Simulation summary

- CsCl-type RhAl: B3LYP formation energy from the elements -1.4 eV atom⁻¹; vs experiment: formation enthalpy -212.7 kJ/mol (powder, direct synthesis calorimetry)
- spinel CdCr2Se4: PBE formation energy from the elements -0.6 eV atom⁻¹
- cubic USi3 in Pm-3m: PBE formation energy from the elements -0.4 eV atom⁻¹; vs experiment: formation enthalpy -130.6 kJ/mol (298 K)
- layered perovskite Sr2Nb2O7 in Cmc2_1: HSE06 formation energy from the elements -3.0 eV atom⁻¹
- D022 NbAl3 in I4/mmm: r²SCAN+D4 formation energy from the elements -0.5 eV atom⁻¹
- delta′-LiAl3 in Pm-3m: vdW-DF3-opt2 formation energy from the elements -0.1 eV atom⁻¹
- defect chalcopyrite ZnIn2Te4: vdW-DF-cx formation energy from the elements -0.3 eV atom⁻¹
- orthorhombic Th2Se5 in Pbcn: optB88-vdW formation energy from the elements -1.6 eV atom⁻¹